compound & symmetry & system & experimental value & method & result \\
\hline
CuTeSeCl & P21/c & - & - & r2SCAN+rVV10 & density-of-states mass of the electrons 1.51 mₑ; electron mass in the lightest direction 0.73 mₑ; electron mass in the heaviest direction 5.22 mₑ; electrons' distance to the next band at their edge 0.51 eV; density-of-states mass of the holes 3.84 mₑ; hole mass in the lightest direction 1.65 mₑ \\
Cr$_{2}$Fe$_{3}$B$_{4}$ & Immm, #71 & - & - & r²SCAN & density 6.53 g/cm³; energy above competing phases 79 meV/atom; cohesive energy 5.33 eV/atom; states at Fermi level 0.33 per eV per atom \\
Ca$_{2}$Mg$_{2}$Hg & I4/mmm, #139 & - & - & a learned potential, which relaxed it where DFT didn't & volume, as a learned potential alone relaxes it 27.32 Å³ per atom; formation energy, as a learned potential alone relaxes it -0.274 eV per atom; energy above rivals, as a learned potential alone relaxes it 48 meV per atom \\
K$_{2}$TaO$_{3}$(OH) & Cm, #8 & - & - & r²SCAN & shear modulus 40.9 GPa; Young's modulus 102 GPa \\
ArZrCl3 & P63/mmc & - & - & r2SCAN+rVV10 & width of the clear window above the lowest plasmon 2.76 eV; width of the hyperbolic range of photon energy 1.91 eV; chroma C* 41; lightness L* 52; redness a* 19; yellowness b* 37 \\
LaNi4Ga & P-6m2 & pair: Ga Ni & - & a learned potential & cost of the cheapest exchange of two atoms by a learned potential, in cells that it relaxed and DFT didn't 0.07 eV; height of the lowest other order in the smallest cells, or in any if it lies clearly below the crystal, by a learned potential, in cells that it relaxed and DFT didn't -31 meV per atom \\
Ag$_{3}$O & R-3c, #167 & - & - & r²SCAN & density 8.93 g/cm³; cohesive energy 2.84 eV/atom; states at Fermi level 0.43 per eV per atom \\
NaInGe2O6 & C2/c & - & - & HSE & theoretical band gap 4.40 eV \\
KTeO$_{2}$F & Cm, #8 & - & - & HSE & theoretical least direct gap 4.19 eV \\
CsKHfCl6 & P63mc & - & - & r²SCAN & volume 29.9 Å³ per atom \\
Li3(NH2)2Br & C2 & - & - & HSE06+D3 & volume 9.6 Å³ per atom \\
KAlPo$_{2}$ & I4/mcm, #140 & - & - & r2SCAN+rVV10 & net magnetic moment 0.00 μB per atom \\
AgAuSe & Cmme, #67 & - & - & HSE & volume 28.1 Å³ per atom \\
Lu$_{2}$RuTl & P4/mmm, #123 & - & - & r²SCAN & formation energy -0.51 eV per atom \\
ZnSc$_{2}$Se$_{4}$ & Pnma, #62 & - & - & r²SCAN & electronic permittivity 8.06; lowest optical vibration at Γ 48 cm⁻¹; highest vibration at Γ, with the longitudinal shift 318 cm⁻¹ \\
SrCaTi$_{2}$O$_{6}$ & Cmcm, #63 & - & - & r²SCAN & theoretical band gap 2.49 eV \\
Tl$_{3}$AsSe$_{3}$ & R3m, #160 & - & - & r²SCAN & electronic permittivity by r2SCAN 10.58 \\
BaGaH$_{4}$F & R3, #146 & - & - & at 0 K, r2SCAN & largest clamped Pockels coefficient r 1.46 pm/V; clamped n³r in the best direction 8.5 pm/V; largest clamped n³r over the permittivity along the field 0.92 pm/V \\
NaAlS2 & I-42d & - & - & r²SCAN & density 2.10 g/cm³; energy above competing phases -56 meV/atom; cohesive energy 4.07 eV/atom \\
YBiO$_{2}$Cl$_{2}$ & P4/nmm, #129 & - & - & r2SCAN+D4 & static dielectric constant 36.3 \\
KNbCl$_{6}$ & R-3, #148 & - & - & r2SCAN+rVV10 & change of the mean refractive index with pressure 76.38 10⁻³ per GPa; largest acousto-optic figure of merit for longitudinal sound 176.77 10⁻¹⁵ s³/kg; largest Brillouin figure n⁷p²/ρv 1301 10⁻⁹ m² s/kg \\
Cd$_{2}$Re$_{2}$O$_{9}$ & P1, #1 & - & - & r²SCAN & density 6.24 g/cm³; cohesive energy 4.85 eV/atom \\
AuCl2 & P-1 & - & volume 25.38 Å³/atom (diffraction) & rev-vdW-DF2 & volume 25.3 Å³ per atom \\
CsCl-type YTl & Pm-3m & - & - & PBEsol, quasi-harmonic to first order & mean linear thermal expansion at 300 K by PBEsol 16.1 10⁻⁶/K; mean linear thermal expansion from 300 to 1000 K by PBEsol 16.6 10⁻⁶/K; mean Grüneisen parameter at 300 K by PBEsol 1.88; thermal pressure coefficient at 300 K by PBEsol 2.97 MPa/K \\